Calculated properties

Calculations on a neutral Te interstitial in Mo2Se3Te (P3m1) (24-atom cell, from the pure elements) with DFT (LDA) (remark: doubtful: it includes the strain energy of another functional's geometry) yield a formation energy of 3.6 eV.

With DFT (PBE), we obtain for the (10-10) surface of Pt2Al3 (P-3m1) (3.7 Å film) a mean distance to the nearest neighbour of 2.482 Å, a distance between the film's outermost nuclei of 2.311 Å and a shortest distance between two atoms of 2.460 Å.

With GLLB-SC, we obtain for Sc2Ge2S5 (P-3m1) an electron effective mass of 0.40 m_e.

Calculations on a Cl_S center in shandite-type Sn2Ni3S2 (R-3m) (substituted fraction x = 1/8) with PET-MAD-S 1.6 (machine-learned potential) yield a substitution energy of 0.7 eV.

With PBE+D3(BJ), we obtain for SnHfS2Se2 (Pm) a calculated band gap of 0.0 eV.

Calculations on a neutral H_i center in CsCl-type HgLi (32-site supercell) with DFT (r2SCAN) yield a largest shift of a host atom of 0.310 Å.

Experimentally, bulk InP (cubic (-43m), F-43m) has a band gap of 1.35 eV. Calculations on the zinc-blende InP(110) surface (F-43m) (t_film = 4.2 Å) with HSE06@PBE yield a calculated band gap of 2.5 eV.

With RPBE, we obtain for SnMgAs2 (R3m) a bulk modulus of 39 GPa.

Calculations on a Pb_Al center (next to 1 As and 3 Sb) in BiAl3AsSb (P3m1) (substituted fraction x = 1/12) with PBEsol+D3(BJ) (remark: doubtful) yield a net spin moment of the cell of 0.214 μB and a largest spin moment on one atom of 0.021 μB.

Calculations on a neutral V_Fe center in Cr2FeO4 (Fd-3m) (28-site supercell) with DFT (PBEsol) yield a density of states within about 0.4 eV of the Fermi level of 0.391 states/eV per atom, a spin polarisation near the Fermi level of 98.43 %, a net spin moment of the cell of 10 μB and a largest spin moment on one atom of 3.239 μB.

Calculations on the Co2Si-type Ni2Ge(010) surface (t_film = 5.8 Å) with DFT (r2SCAN) yield a work function of 4.8 eV.

Calculations on Pb substituting for In (next to 3 P and 1 Sb) in In2PSb (R3m) (1 in 14) with DFT (PBE) yield a substitution energy of 0.8 eV.

Calculations on ZnMgCd4Se2Te4 (P3m1) with DFT (PBEsol) yield a hole mass (harmonic mean over directions) of 0.196 m_e and an energy of mixing from Cd2ZnSeTe2 and Cd2MgSeTe2 in the P3m1 structure of -20.77 meV/atom.

Calculations on the MoW2GeSi5(010) surface (Cm) (t_film = 9.1 Å) with DFT (PBE) yield a density of states within about 0.2 eV of the Fermi level of 0.521 states/eV per atom.

In experiments on CaAl4O7 (C2/c), the density is 2.92 g/cm³ (monoclinic) and a = 12.894, b = 8.89, c = 5.449 Å (powder, X-ray diffraction, on the paper's own axes). With DFT (PBE), we obtain for CaAl4O7 (C2/c) a density of 2.816 g/cm³, a mean distance to the nearest neighbour of 1.812 Å, a lattice constant a of 12.97 Å, a lattice constant b of 8.962 Å, a lattice constant c of 5.494 Å and a β of the conventional cell of 106.2 °.

With PBE+D3(BJ), we obtain for a freestanding sheet of Ti2N2ClBr (Pmm2) (3-layer slab) (remark: doubtful: the gap is so narrow that the bands may be crossed or inverted) a calculated band gap of 0.0 eV.